Q: What does rev-vdW-DF2 give for ordered Ga₀.₅Al₀.₅Sb (P6₃mc)?
A: The heat of formation is 0.05 eV per atom.

Q: What does r2SCAN+D4 give for C₂H₄S₂ (Pna2₁)?
A: The calculated band gap is 2.21 eV.

Q: What does r2SCAN+D4 give for UNa₂O₄ (Pbam) (sheared by +4.5% between the [010] and [100] axes)?
A: The hole effective mass (harmonic mean over directions) is 3.345 m_e.

Q: What does PET-OMat-S (machine-learned potential) give for Al₅Rh₂Ni₂Si₃ (Fmm2)?
A: The lowest optical phonon frequency at Γ (imaginary shown as negative) is 102.0 cm-1.

Q: What does PBEsol give for Ir₂PuSi₂ (P4/nmm) (uniaxial strain ∥ [110]: +1.5%) (remark: not the ground state)?
A: The strain averaged over the two transverse directions is -0.489 %.

Q: What does HSE06+D3(BJ) give for C₃H₅N₅ (P2₁/c) (P = 2 GPa)?
A: The average volume per atom is 8.0 Å3/atom.
When C3H5N5 (P21/c) at ambient pressure is measured, the volume is 9.01 Å³/atom (298 K, diffraction).

Task: estimate the r2SCAN result for AlPd₃ (P6₃/mmc).
Answer: lattice constant a 5.541 Å, lattice parameter c 4.376 Å, density ρ 9.884 g/cm^3 and nearest-neighbor distance averaged over all atoms 2.696 Å

Task: estimate the HSE06 result for Pd₂HfCd (Fm3̄m).
Answer: lowest optical phonon frequency at Γ (imaginary shown as negative) 103.9 cm-1

Task: estimate the PET-OMat-S (machine-learned potential) result for BaCaPb (P4/nmm).
Answer: isotropic shear modulus μ (Hill approximation) 13.79 GPa, aggregate Young's modulus Y (VRH) 34.68 GPa, c11 44.98 GPa, c12 8.89 GPa, c13 16.27 GPa and c33 42.16 GPa

Q: What does r2SCAN give for Rb2HgF6 (Fm-3m)?
A: The reflectivity R(λ = 589 nm) is 16.50 %, the index of refraction at 589 nm is 1.516, the index of refraction at 193 nm is 1.463 and the extinction coefficient k at 193 nm is 0.006.

Q: What does PBEsol give for Cu₂USi₂ (I4/mmm)?
A: The average volume per atom is 15.1 Å3/atom.
Experimentally, Cu2USi2 (I4/mmm) has a volume of 15.75 Å³/atom (diffraction).

Q: What does SevenNet-l3i5 (machine-learned potential) give for InAuSe₂ (R3̄m)?
A: The lowest optical phonon frequency at Γ (imaginary shown as negative) is -48.98 cm-1.

Task: estimate the PET-OMAD-S (machine-learned potential) result for Sr2VPtO6 (Fm-3m).
Answer: isotropic shear modulus μ (Hill approximation) 59.69 GPa, aggregate Young's modulus Y (VRH) 160.4 GPa, c11 235.2 GPa, c12 138.7 GPa, c44 68.81 GPa and polycrystalline Poisson's ratio ν (Hill average) 0.344

Task: estimate the HSE06 result for ZrCuAl (Imma).
Answer: electronic DOS in a window of about ±0.2 eV centered on the Fermi energy 0.402 states/eV per atom, spin polarisation near the Fermi level -2.41 % and largest single-site spin moment (m_max) 0.787 μB

Q: What does PBEsol give for CsCl-type BiLa?
A: The heat of formation is -0.86 eV per atom.
As measured, BiLa (NaCl type, Fm-3m) has a formation enthalpy of -53 kcal/mol.

Task: estimate the PBEsol+DMFT result for NiSeO₃ (Pnma) ((001) in-plane biaxial strain of -3%) (remark: not the ground state).
Answer: calculated band gap 4.72 eV

Q: What does r2SCAN give for Ba2LaRuO6 (R-3) (+2% uniaxial strain along [0001])?
A: The magnetic moment is 0.30 μ_B/atom.

Q: What does r2SCAN give for Ca₂Sr₂Sb₂S (I4/mmm)?
A: The average volume per atom is 33.1 Å3/atom.

Q: What does v2-sregTM give for Ti₄Sr₄O₁₁ (Amm2)?
A: The electronic DOS in a window of about ±0.4 eV centered on the Fermi energy is 0.285 states/eV per atom, the spin polarisation near the Fermi level is 11.69 % and the largest single-site spin moment (m_max) is 0.262 μB.

Task: estimate the TASK result for PbTi₇ (I4/mmm).
Answer: electronic DOS in a window of about ±0.2 eV centered on the Fermi energy 1.006 states/eV per atom

Q: What does MACE-MPA-0 (machine-learned potential) give for CuMn₄Hf₅ (P4/mmm) (uniaxial strain ∥ [110]: -2.4%)?
A: The average volume per atom is 16.0 Å3/atom.

Task: estimate the N12 result for InAlBi2 (Amm2) (remark: doubtful: it includes the strain energy of another functional's geometry).
Answer: heat of formation 0.20 eV per atom

Task: estimate the PET-OMat-S (machine-learned potential) result for Pd₂Ni₂GeTa (P4mm).
Answer: lowest optical phonon frequency at Γ (imaginary shown as negative) 75.39 cm-1

Task: estimate the r2SCAN result for Mg3Hg2S5 (I-4m2).
Answer: c13 53.19 GPa, c33 69.44 GPa, c44 27.31 GPa, polycrystalline Poisson's ratio ν (Hill average) 0.362, vL (polycrystal) 4.368 km/s and polycrystalline transverse sound velocity 2.034 km/s